DFT results

* Sn6SSe5 [C2/m], (010) surface, 18.9 Å film: SCAN+rVV10 calculated bandgap 0.00 eV
* Cd4HgS3Te2 [Cm]: BLYP calculated bandgap 0.23 eV
* Pt3 Rh1 (111) [Pm-3m, #221], 4.5 Å film: DFT-PBEsol calculated bandgap 0.00 eV
* α-V<sub>2</sub>O<sub>5</sub> [Pmmn, #59]: DSH calculated bandgap 4.82 eV [lab value: optical gap = 2.3 eV (orthorhombic layered (Pmmn), single crystal, 300 K, transmission EELS)]